Computed values

Formula  Symmetry  Case  Method  Remark  Volume [Å³ per atom]  expt.
Sc3BN4  R-3m  -  DFT (PBE)  -  10  -
HfZr  #166  -  DFT (PBEsol)  -  22  -
O8Si2TaY  #119  -  DFT-LDA  -  11  -
orthorhombic KNbO3  -  -1% strain applied along the [100] axis  PET-OMAD-S+D3(BJ) (machine-learned potential)  -  13  unstrained KNbO3 (Amm2): volume 12.94 Å³/atom (diffraction)
F6KRbRh  #216  -1.5% strain applied along the [001] axis  DFT (PBEsol)  -  16  -
Na5LiSe6  P-62m  at 4.5 GPa  DFT (PBEsol)  -  21  -
Mo2Nb  #164  -  DFT (PBE)  -  16  -
CsI3Mn  #194  -  DFT (PBE)  -  42  volume 40.42 Å³/atom (diffraction)
GaInN2  #160  +0.75% equibiaxial strain in (0001)  DFT (PBEsol)  -  14  -
C4Ti2VZr  #47  -  PET-MAD-S 1.6 (machine-learned potential)  -  11  -
Si2Sn  #225  -  DFT (PBE)  -  23  -
GeSi7  #215  +1% strain applied along the [111] axis  Tersoff (force field)  -  20  -
O4SiSn  #7  +3% equibiaxial strain in (001)  PET-OMAD-S (machine-learned potential)  -  18  -
HfS4Zr  #125  -  PET-MAD-S 1.6 (machine-learned potential)  -  21  -
MoS2Se2Sn  #187  -  rev-vdW-DF2  -  21  -
ScSi2V  #31  +2% equibiaxial strain in (001)  PET-MAD-S 1.6 (machine-learned potential)  -  16  -
Li4Mn3Nb3O16Te2  #8  -2.4% strain applied along the [010] axis  PET-OMat-S (machine-learned potential)  not the ground state  13  -
GeN8Si3Sn2  #6  +2.25% equibiaxial strain in (001)  PET-OMat-S (machine-learned potential)  -  13  -
HfSi4TiZr2  #25  under an applied pressure of 12 GPa  r2SCAN meta-GGA  -  16  -
O5VW  #25  +3% equibiaxial strain in (001)  DFT (PBE)  -  14  -
AlN  -  +1.2% strain applied along the [0001] axis  DFT (PBEsol)  -  11  unstrained AlN (P63mc): volume 10.43 Å³/atom (diffraction)
AlBNAs  P-6m2  at 0.5 GPa  r²SCAN+D4  -  17  -
Na2O3Zn2  #14  -1.2% equibiaxial strain in (100)  r2SCAN meta-GGA  -  13  unstrained Na2O3Zn2 (P21/c): volume 12.91 Å³/atom (diffraction)
Hf2MoN6Zr3  #8  -1.5% equibiaxial strain in (100)  PET-OMat-S (machine-learned potential)  -  11  -